AM05 predicts that Zr8Co2NiPt (space group P422) has a mean atomic volume of 18.1 Å³ per atom.
r2SCAN meta-GGA predicts that W3MoC4 (space group Cmm2) has a mean atomic volume of 10.4 Å³ per atom.
DFT (PBEsol) gives intermetallic ZrPt$_2$Zn (space group Fm-3m) a mean atomic volume of 16.3 Å³ per atom.
r2SCAN meta-GGA predicts that the yttrium chromium fluoride YCrF$_6$ (space group R-3) (-3% (0001) biaxial strain) has a mean atomic volume of 15.8 Å³ per atom.
r2SCAN meta-GGA predicts that intermetallic TaRhAu$_2$ (space group P4/mmm) has a mean atomic volume of 16.4 Å³ per atom.
DFT (PBEsol) gives the rubidium manganese selenide RbMnSe$_2$ (space group I-4m2) a mean atomic volume of 26.8 Å³ per atom.
HISS predicts that the zinc aluminum selenide ZnAl$_2$Se$_4$ (space group I-42m) (+2% (110) biaxial strain) has a mean atomic volume of 24.6 Å³ per atom. As measured, unstrained ZnAl2Se4 (I-4) has a volume of 23.58 Å³/atom (diffraction).
PBE0 predicts that Ti₂CdZnMg₂O₈ (space group Imm2) has a mean atomic volume of 11.2 Å³ per atom.
DFT (PBEsol) predicts that the thallium iridium oxide Tl$_4$IrO$_4$ (space group C2/m) has a mean atomic volume of 19.6 Å³ per atom.
DFT (PBEsol) gives ordered Cd$_{0.5}$Zn$_{0.5}$S (space group P-4m2) (under an applied pressure of 1.5 GPa) a mean atomic volume of 21.4 Å³ per atom.
MACE-MPA-0+D3(BJ) (machine-learned potential) gives N (space group P6$_3$/mmc) a mean atomic volume of 26.1 Å³ per atom.
HSE06 hybrid DFT gives CsTaO3 (space group Pm-3m) a mean atomic volume of 13.8 Å³ per atom.